At the LDA level, B4N3As (Pmm2) (remark: doubtful: it includes the strain energy of another functional's geometry) shows a formation energy of -0.4 eV/atom.
According to LDA, Na3LiS4 (P-3m1) (remark: doubtful: it includes the strain energy of another functional's geometry) has a formation energy of -0.9 eV/atom.
At the PBE level, Zr2TaNbN4 (P-6m2) shows an elastic constant C33 of 557.3 GPa and an elastic constant C44 of 128.7 GPa.
At the PBEsol level, AgScF4 (P4/mmm) (at 4 gigapascals) shows a calculated smallest direct gap of 2.254 eV.
At the PET-MAD-S 1.6 (machine-learned potential) level, TaSbO5 (I4mm) (at 5 gigapascals) shows a volume of 18 Å³/atom.
According to PBE, GdAuIn (P-62m) (under +4.5% shear between [11-20] and [0001]) has a mean distance to the nearest neighbour of 2.933 Å, a shortest distance from Au to its first shell of neighbours of 2.816 Å and a longest distance from Au to its first shell of neighbours of 3.190 Å.
At the rev-vdW-DF2 level, MgSnO2 (P4mm) shows a lattice constant a of 3.890 Å, a lattice constant c of 12.55 Å, a density of 4.592 g/cm³ and a mean distance to the nearest neighbour of 2.063 Å.
According to rev-vdW-DF2, NbWMo2S8 (Pmm2) (under uniaxial strain of -2% in the [010] direction) has a longest distance from Nb to its first shell of neighbours of 2.453 Å and a mean transverse strain of 0.090 %.
According to SevenNet-0 (machine-learned potential), cerium monoantimonide (CeSb) (Fm-3m) ((001) plane strained biaxially by +2%) has an energy relative to the unstrained cell of 10.89 meV/atom and a mean in-plane stress, positive in tension of 2.551 GPa.
At the PBE level, ScIn2GaO6 (P-6m2) shows a bulk modulus of 159 GPa.
At the LDA level, SrMgS2 (P4/mmm) shows a formation energy of -1.9 eV/atom.
According to r²SCAN, Al5InN6 (P4/mmm) has a volume of 9 Å³/atom.
At the MEAM (force field) level, Ni3Pd (Fm-3m) (at 2 gigapascals) shows a volume of 12 Å³/atom.
At the PBE level, GeSi2C2Sn (P3m1) (+1.6% uniaxial strain along [11-20], other dimensions held) shows a density of states within about 0.4 eV of the Fermi level of 0.117 states/eV per atom.
At the GFN1-xTB (tight binding) level, TaSi3C4 (P3m1) shows a lowest optical phonon at the zone centre (negative if imaginary) of 61.74 cm⁻¹.
According to r²SCAN, CaMg2Bi2 (P-3m1) ((0001) plane strained biaxially by +0.5%) has a volume of 30 Å³/atom. Experimentally, unstrained CaMg2Bi2 (P-3m1) has a volume of 29.76 Å³/atom (diffraction).